Calculated properties

compound, symmetry, case, theory, remark, result, lab value
zircon-type VLuO4, -, "In dopant on a vanadium site (In_V), 1 in every 6 substituted", DFT-HSE06, "doubtful: a hybrid seldom loses a moment, so this one has probably kept a false state from its start", calculated largest eigenvalue gap in the neighborhood of the Fermi level 3.737 eV; calculated energy separation between the highest filled and lowest empty states 0.000 eV; cell spin magnetic moment 0.000 μB; maximum site-projected spin moment 0.068 μB, "VLuO4 (I41/amd): optical gap = 3.76 eV (at an unstated temperature, by optical absorption, on a single crystal)"
perovskite ScYO3, -, "Lu dopant on a Sc site (Lu_Sc), 1 in every 8 substituted", r²SCAN+D3(BJ)-ATM, -, calculated largest eigenvalue gap in the neighborhood of the Fermi level 4.872 eV; calculated energy separation between the highest filled and lowest empty states 4.872 eV, "ScYO3 (phase not stated): band gap = 5.8 eV (film, co-sputtered on Ge)"
orthorhombic Al2Ga2P3As, "Cmm2, orthorhombic", -, DFT-HSE06, -, calculated largest eigenvalue gap in the neighborhood of the Fermi level 1.973 eV; calculated energy separation between the highest filled and lowest empty states 1.973 eV, -
monoclinic Zn5CdSe4Te2, "Cm, monoclinic", -, evGW0@r²SCAN, -, calculated largest eigenvalue gap in the neighborhood of the Fermi level 1.752 eV; calculated energy separation between the highest filled and lowest empty states 1.752 eV, -
Ga3AlPAs3, Pmm2, "neutral Ga-on-P antisite, 32-atom cell", DFT-HSE06, -, calculated largest eigenvalue gap in the neighborhood of the Fermi level 0.894 eV; calculated energy separation between the highest filled and lowest empty states 0.000 eV; cell spin magnetic moment 0.000 μB; maximum site-projected spin moment 0.000 μB, -
Mg2MnCl6, -, sheet, DFT-PBEsol, -, calculated largest eigenvalue gap in the neighborhood of the Fermi level 1.810 eV; calculated energy separation between the highest filled and lowest empty states 1.810 eV, -
ZrRuI6, P31m, "Sc substituting for Zr, 1 in 6", DFT (LDA), -, calculated largest eigenvalue gap in the neighborhood of the Fermi level 0.910 eV; calculated energy separation between the highest filled and lowest empty states 0.000 eV, -
Cs2MnZnF6, Fm-3m, "Al substituting for Zn, 1 in 4", DFT-HSE06, "doubtful: the moment doesn't fit the electron count, so bands are partly filled on this k-mesh", calculated largest eigenvalue gap in the neighborhood of the Fermi level 4.314 eV; calculated energy separation between the highest filled and lowest empty states 0.000 eV; cell spin magnetic moment 20 μB; maximum site-projected spin moment 4.518 μB, -
triclinic Ca5Ge3O11, "P-1, triclinic", "S dopant on an O site (S_O) (site 4 of 11), 1 in every 22 substituted", DFT-HSE06, -, calculated largest eigenvalue gap in the neighborhood of the Fermi level 5.034 eV; calculated energy separation between the highest filled and lowest empty states 5.034 eV, -
monoclinic CuAg2FrSe2, "C2/m, monoclinic", "neutral Fr-site vacancy (V_Fr), 24-atom simulation cell", r²SCAN+D4, -, calculated largest eigenvalue gap in the neighborhood of the Fermi level 2.166 eV; calculated energy separation between the highest filled and lowest empty states 0.000 eV, -
triclinic Cd2B2O5, "P-1, triclinic", "Hg dopant on a B site (Hg_B) (site 1 of 2), 1 in every 8 substituted", RS-DDH, -, calculated largest eigenvalue gap in the neighborhood of the Fermi level 3.163 eV; calculated energy separation between the highest filled and lowest empty states 3.163 eV; cell spin magnetic moment 1 μB; maximum site-projected spin moment 0.511 μB, -
CdCN2, R-3m, -, AM05, -, calculated largest eigenvalue gap in the neighborhood of the Fermi level 2.303 eV; calculated energy separation between the highest filled and lowest empty states 2.303 eV, -
rhombohedral SnPb3Se2Te2, "R3m, rhombohedral", "neutral Te-site vacancy (V_Te) (next to 6 Pb), 32-atom simulation cell", DFT-HSE06, -, calculated largest eigenvalue gap in the neighborhood of the Fermi level 0.469 eV; calculated energy separation between the highest filled and lowest empty states 0.469 eV, -
Cs2Rb2HgBi2, R-3m, "Sb substituting for Bi, 12.5% Sb", DD-PBE0, -, calculated largest eigenvalue gap in the neighborhood of the Fermi level 1.227 eV; calculated energy separation between the highest filled and lowest empty states 1.227 eV, -
rhombohedral VAg3S3Se, "R3m, rhombohedral", -, DD-RSH-CAM, -, calculated largest eigenvalue gap in the neighborhood of the Fermi level 2.452 eV; calculated energy separation between the highest filled and lowest empty states 2.452 eV, -
K2CaHfSe4, P2/m, "Rb substituting for K (site 2 of 2), 1 in 8", DFT-HSE06, -, calculated largest eigenvalue gap in the neighborhood of the Fermi level 1.744 eV; calculated energy separation between the highest filled and lowest empty states 1.744 eV, -
cubic Ag3PSe4, "P-43n, cubic", "neutral O interstitial (O_i), 32-atom simulation cell", DFT-HSE06, -, calculated largest eigenvalue gap in the neighborhood of the Fermi level 0.962 eV; calculated energy separation between the highest filled and lowest empty states 0.000 eV, -
monoclinic Al6P2As3Sb, "Pm, monoclinic", "neutral Sb-on-P antisite (Sb_P) (site 1 of 2), 72-atom simulation cell", HLE17, -, calculated largest eigenvalue gap in the neighborhood of the Fermi level 1.721 eV; calculated energy separation between the highest filled and lowest empty states 1.721 eV, -
cubic PdRb2H6, "Fm-3m, cubic", "neutral interstitial H (H_i), 36-atom simulation cell", DD-PBE0, doubtful, calculated largest eigenvalue gap in the neighborhood of the Fermi level 3.252 eV, -
orthorhombic AlBN2, "C222, orthorhombic", "+3% biaxial epitaxial strain on (110), i.e. {100} referred to the cubic parent cell", HSE06@PBE, -, calculated largest eigenvalue gap in the neighborhood of the Fermi level 3.663 eV; calculated energy separation between the highest filled and lowest empty states 3.663 eV, -
triclinic CdGe2O5, "P-1, triclinic", "Cu dopant on a Cd site (Cu_Cd), 1 in every 4 substituted", GW (G0W0 from r²SCAN), -, calculated largest eigenvalue gap in the neighborhood of the Fermi level 3.848 eV; calculated energy separation between the highest filled and lowest empty states 3.848 eV, -
chalcopyrite AlCuTe2, -, -, LAK, -, calculated largest eigenvalue gap in the neighborhood of the Fermi level 1.887 eV; calculated energy separation between the highest filled and lowest empty states 1.887 eV, band gap = 2.06 eV (approximate)
rhombohedral AlIn3Zn2O8, "R-3m, rhombohedral", -, DFT (LDA), -, calculated largest eigenvalue gap in the neighborhood of the Fermi level 1.595 eV; calculated energy separation between the highest filled and lowest empty states 1.595 eV, -
trigonal Ca2SrN2, "P-3m1, trigonal", "As dopant on a N site (As_N), 1 in every 12 substituted", GW (G0W0 from r²SCAN), -, calculated largest eigenvalue gap in the neighborhood of the Fermi level 2.382 eV; calculated energy separation between the highest filled and lowest empty states 2.382 eV, -